Simulation summary

SCAN run on Pb₂Pd [I4/mcm, no. 140] finished: mean atomic volume = 23.3 Å³ per atom [experiment: volume = 22.95 Å³/atom (diffraction)]
PBE+D3 run on zinc-blende gallium arsenide finished: highest zone-centre mode frequency (LO/TO splitting included) = 281 cm^-1, long-wavelength LO phonon frequency ω_LO = 281 cm^-1 [experiment: zone-centre LO phonon = 292 cm⁻¹ (300 K, Raman)]